Within hybrid DFT (HSE06), Bi2MgO6 (P42/mnm) is found to have a formation enthalpy of -1.19 eV/atom.
The (11-2) surface of LaSe2 (P21/c) was studied in r2SCAN+rVV10, where its surface energy σ equals 0.76 J/m^2.
Within DFT (r2SCAN), the (0 2 1) facet of Dy$_{2}$Au$_{3}$Ga$_{5}$ intermetallic (Cmc2$_{1}$, orthorhombic) is found to have a surface energy σ of 1.18 J/m^2.
Hg3SeS2 (Cc) was studied in DFT (r2SCAN), where its shear modulus μ equals 14 GPa and its Young's modulus equals 39 GPa.
Within r2SCAN+rVV10, the (110) surface of TiNb2C (Cmmm) is found to have a surface energy σ of 2.76 J/m^2.
Within G0W0 from r2SCAN, with the vacuum from r2SCAN, the (001) surface of Hf3GeO8 (I-42m) (against: GaAs) is found to have an ionization energy (G0W0) of 9.26 eV and an E$_{vac}$ − E$_{CBM}$ (G_0W_0) of 2.34 eV.
Within HSE06 without dispersion (on r2SCAN+rVV10's structures), Ta5Se2 (I4/mmm) (scheme: MBD-FI, parts: layers) is found to have an exfoliation energy per unit area from dispersion-uncorrected HSE06 of 2.4 meV Å⁻².
Within DFT (r2SCAN), the (0 0 1) facet of BaCu$_{3}$O$_{4}$ (barium copper oxide) (Cmmm, orthorhombic) (remark: may be polar) is found to have a surface energy σ of 0.84 J/m^2.
Within DFT (r2SCAN), α-Ba$_{2}$F$_{8}$Zr is found to have a magnetization M of 0.00 μB/atom.
The (011) surface of RbB3O5 (P212121) was studied in DFT (r2SCAN) (remark: perhaps lowered by a distortion), where its surface energy σ equals 0.59 J/m^2.
InAlO$_{3}$ (indium aluminum oxide) (P6$_{3}$/mmc, hexagonal) was studied in r2SCAN+rVV10, where its density equals 5.84 g/cm3, its E$_{compound}$ − E$_{competing}$ phases equals 33 meV/atom and its crystal binding energy relative to isolated atoms equals 5.58 eV/atom.
H$_{6}$HfNa$_{2}$O$_{6}$ (R-3, rhombohedral) was studied in hybrid DFT (HSE06), where its calculated lowest direct bandgap equals 6.56 eV.
Within hybrid DFT (HSE06), AgCuAl$_{2}$S$_{4}$ (silver copper aluminum sulfide) (I-42m, tetragonal) is found to have a calculated VBM–CBM gap of 2.62 eV.
Within HSEsol, Ag16Be8SnSi7Te32 (I-4) is found to have a cell volume per atom of 27.4 Å³ per atom.
Within DFT (r2SCAN), the (1 1 0) facet of O$_{6}$Sr$_{2}$TeZn (C2/m, monoclinic) is found to have a valence band maximum below the vacuum level of 5.25 eV.
Within DFT (r2SCAN), the (1 0 0) facet of ScTi$_{3}$N (scandium titanium nitride) (Pm-3m, cubic) is found to have a surface energy σ of 1.56 J/m^2.
Within DFT (r2SCAN), Ti$_{3}$Bi intermetallic (Cmcm, orthorhombic) is found to have a formation enthalpy of -0.15 eV/atom.
Within DFT-LDA, Ti$_{3}$SnO (titanium tin oxide) (Cmcm, orthorhombic) is found to have a calculated VBM–CBM gap of 0.00 eV.
Within DFT (r2SCAN), the (1 1 2) facet of La$_{3}$Zn$_{4}$Ga$_{4}$ intermetallic (Immm, orthorhombic) is found to have a surface energy σ of 1.09 J/m^2.
AlC$_{3}$Ta$_{4}$ MAX phase was studied in DFT (r2SCAN), where its equilibrium crystal shape (ECS) elongation equals 1.16, its particle flatness (Wulff model) equals 1, its surface area fraction of the dominant form on the equilibrium crystal shape equals 48 %, its average surface energy γ$_{avg}$ of the Wulff particle equals 2.367 J/m^2, its formation energy E$_{f}$ of 5 nm NPs equals -0.413 eV/atom and its particle sphericity from the Wulff construction equals 0.92.
Within r2SCAN+U, KV4O9 (Pc) is found to have an energy to create one oxygen vacancy on a crystal facet of 3.83 eV.
The (2 1 1) facet of SrMg$_{3}$Cd$_{12}$Te$_{16}$ (strontium magnesium cadmium telluride) (I-43m, cubic) was studied in DFT (r2SCAN), where its surface energy σ equals 0.43 J/m^2.
Within hybrid DFT (HSE06), silver bismuth tetraiodide (Imma, orthorhombic) is found to have a calculated lowest direct bandgap of 2.07 eV. Experimentally, AgBiI4 (alloy, Fd-3m) has a smallest direct gap of 1.8 eV (film, UV-vis absorption).
Within HSE06, of the electrons alone, at long wavelengths, ordered Hf$_{0.75}$Zr$_{0.25}$O$_{2}$ (P-1, triclinic) is found to have a birefringence of 0.076 and a refr. index of 2.080.